DFT results

## cubic cadmium fluoride, P = 1.5 GPa
DFT (r2SCAN) results
theoretical smallest direct gap: 4.262 eV
observed: CdF2 (Fm-3m) at ambient pressure: smallest direct gap 8.4 eV

## PtSnS2Se2 [No. 6]
DFT (LDA) results
volume: 20.5 Å³/atom

## ReMoP2Cl2 [No. 187]
PBE+D3(BJ) results
volume: 16.5 Å³/atom

## LiCs2SbCl6 [No. 225], P = 4 GPa
PBE0 results
theoretical smallest direct gap: 4.957 eV